First-principles data

Crystal  Symmetry  Case  experiment  Functional  Remark  Volume [Å³ per atom]
Pd3InSn2  P-6m2  -  -  PET-OMat-S (machine-learned potential)  -  21.0
CoPd5  R32  at 3 GPa  -  MS-PBEl  -  14.0
SrCaFe2O4  I4/mmm  -  -  r²SCAN  -  12.9
CaEuFe4Si4  Cmmm  -1% biaxial strain in the (010) plane  -  HSE  doubtful  16.9
Zr6SiP2  P-62m  -  -  SevenNet-0 (machine-learned potential)  -  19.2
RbAu2PSe4  I222  +0.75% biaxial strain in the (001) plane  -  r2SCAN+SOC  -  29.9
Co4Pd3  I4/mmm  -  -  PET-OMat-S (machine-learned potential)  -  12.9
ScHfN  P-6m2  -  -  r²SCAN  -  15.4
TaNi5  F-43m  -  -  r²SCAN  -  11.5
Pb5Se4Te  I4/m  -  -  PET-OMat-S (machine-learned potential)  -  31.1
Bi2SSe2  R3m  -  -  r2SCAN+rVV10  -  28.1
CsYCl2Br2  R3m  -  -  GGA-PBEsol  -  33.1
YC (yttrium monocarbide)  Cmcm  -  -  optB88-vdW  -  16.0
RaAgSH  P4/nmm  -  -  r²SCAN  -  22.4
Ti4C3O  R-3m  -  -  r²SCAN  -  10.1
Zr6NiGa2  P-62m  -  -  r²SCAN  -  19.9
InGa3Al4N8  P3m1  -  -  HSE  -  11.3
TiNi2Si3  R3m  at 1.5 GPa  -  GGA-PBEsol  -  13.4
gamma-MgH2  Pbcn  -1.6% uniaxial strain along [010]  unstrained MgH2 (P42/mnm): volume = 10.27 Å³/atom (diffraction)  r2SCAN+D4  -  9.6
TiPtGe  P21/m  -  -  HISS+SOC  -  15.3
Pb4Ge3Sn  Amm2  at 1 GPa  -  GGA-PBEsol  -  32.1
Ag6ZnGa  P4/mmm  -  -  HISS  -  17.1
BaAl2ZrO6  P21/c  at 5 GPa  -  PET-OMat-S (machine-learned potential)  -  13.5
RuPdSi  P4/nmm  -  -  SevenNet-0 (machine-learned potential)  doubtful: it relaxed to a cell whose proportions differ from the given one's by over 8%  14.5
Ni10SnSiSe4  Cmmm  -  -  r2SCAN+rVV10  -  14.6
BaAl2NbO6  I-42m  -  -  r²SCAN  -  10.6
LaLuGeN2O2  P3m1  -  -  MACE-MPA-0 (machine-learned potential)  -  16.6
HfPdBi  P-62m  -  -  r²SCAN  -  20.8
PuCo3  R-3m  (0001) biaxial strain, ε = +0.5%  -  PET-OMat-S (machine-learned potential)  -  13.8
CBr2Se4  Pna21  -  volume = 26.82 Å³/atom (diffraction)  vdW-DF3-opt2  doubtful: it relaxed to a cell whose proportions differ from the given one's by over 8%  26.3
HgPbZn2S3Se  Cm  -  -  r²SCAN  -  26.1
Mg2HgSe2Te  Cm  -  -  r²SCAN  -  29.5